Calculated properties

Crystal & Symmetry & System & Functional & Remark & Result & measured \\
\hline
BiTeCl & P63mc & - & PBE+D3(BJ) & - & lowest zone-center optical phonon frequency (negative if imaginary) 20.48 cm⁻¹ & - \\
GaCr2As & P21 & - & DFT-LDA & - & electronic density of states near the Fermi level (within about 0.2 eV) 1.092 states/eV per atom; spin polarization near EF 15.07 %; largest on-site spin moment 0.634 μ_B & - \\
NbScO2 & R-3m & - & MACE-MPA-0 (machine-learned potential) & - & volume per atom 11 Å3/atom & - \\
Ru2CrTiN2 & P4mm & - & PET-OMat-S (machine-learned potential) & - & lowest zone-center optical phonon frequency (negative if imaginary) -208.5 cm⁻¹ & - \\
Ti2CN & P-3m1 & +2.25% [0001] uniaxial strain & MACE-MPA-0 (machine-learned potential) & - & strain energy 7.371 meV atom⁻¹; longitudinal stress in uniaxial tension (+) or compression (−) 10.57 GPa & - \\
CaKCO3F & P-6m2 & - & GLLB-SC & doubtful & CBM effective mass 1.88 mₑ & - \\
MoRe2O9 & P4/mmm & ε_biax = +2.4% in the (001) plane & PET-MAD-S 1.6 (machine-learned potential) & - & strain energy 28.42 meV atom⁻¹; mean in-plane stress σ∥ (positive = tensile) 13.51 GPa & - \\
W4ZrC5 & P-6m2 & - & DFT (PBEsol) & - & volume per atom 11 Å3/atom & - \\
spinel zinc chromite & - & ε_biax = +2.4% in the (001) plane, all other strains zero & rigid-ion Morse (force field) & not the ground state & strain energy 15.22 meV atom⁻¹; mean in-plane stress σ∥ (positive = tensile) 9.189 GPa & - \\
TiO2 & P42/nmc & on the lattice of ZrO2 & GW (G0W0 from PBE) & - & computed electronic band gap 2.8 eV & unstrained TiO2 (anatase, I41/amd): band gap 3.2 eV \\
NbVO4 & Cmmm & - & LAK & - & largest on-site spin moment 1.805 μ_B & - \\
GeBiSb3Te7 & P3m1 & - & DFT (PBEsol) & doubtful: it includes the strain energy of another functional's geometry & E_f -0.1 eV per atom & - \\
V3GeTe5Se & Fmm2 & +4.5% shear, axes [010] and [001] & PET-MAD-S 1.6 (machine-learned potential) & - & strain energy 7.345 meV atom⁻¹; shearing stress (τ) 2.478 GPa & - \\
Sn7Si9 & R3m & -3% biaxial strain in the (0001) plane & DFT-LDA & - & strain energy 21.50 meV atom⁻¹; mean in-plane stress σ∥ (positive = tensile) -4.453 GPa & - \\
soda ash & C2/m & ε_biax = +2.4% in the (100) plane & revPBE+D3(BJ) & doubtful & mh* (harmonic average over directions) 3.073 mₑ & - \\
FeV & Pm-3m & - & r2SCAN meta-GGA & doubtful & electronic density of states near the Fermi level (within about 0.2 eV) 0.807 states/eV per atom; average band velocity magnitude at EF 3.736 10⁵ m/s; spin polarization near EF 17.85 %; largest on-site spin moment 2.527 μ_B & ordered moment 1.14 μB (CsCl type, ordered, for Fe, approximate, derived from sublattice moments of 80% ordered sample) \\
ReMo2TiTe8 & P-6m2 & under an applied pressure of 2 GPa & rev-vdW-DF2 & - & volume per atom 25 Å3/atom & - \\
Mn5Nb5Si6 & P31m & - & r2SCAN meta-GGA & - & total magnetic moment per atom 0.8 μ_B/atom & - \\
wurtzite magnesium telluride & - & - & DFT (PBE) & - & incompressibility 34 GPa & - \\
RuIr3O8 & Cmmm & - & PET-OMat-S (machine-learned potential) & - & Voigt–Reuss–Hill shear modulus 100.9 GPa; E_VRH 268.9 GPa; Poisson's ratio (Voigt–Reuss–Hill average) 0.332; speed of sound (longitudinal, polycrystalline) 6.259 km/s; polycrystalline shear wave velocity 3.138 km/s; θD from the mean sound velocity 472.9 K & - \\
zinc-blende AlP & F-43m & +1.5% uniaxial strain along [001], other dimensions held & GW (G0W0 from PBE) & - & computed minimum direct band gap 4.168 eV & unstrained AlP (F-43m): smallest direct gap 3.6 eV (298 K, at zone centre) \\
ordered Zr0.25Ti0.75Si & Pm & - & DFT (PBE) & - & lattice parameter a 5.099 Å; lattice parameter b 3.688 Å; cell length c 6.674 Å; mass per unit volume 4.594 g/cm³; ⟨dNN⟩ 2.518 Å; lattice angle β of the conventional cell 90.61 ° & - \\
PbBiFeTiO6 & Imm2 & -1.5% biaxial strain in the (100) plane, other dimensions held & LAK & - & largest on-site spin moment 4.059 μ_B & - \\
strontium magnesium niobate & P-3m1 & +1% [11-20] uniaxial strain & SCAN & doubtful: it includes the strain energy of another functional's geometry & strain energy 1.530 meV atom⁻¹ & - \\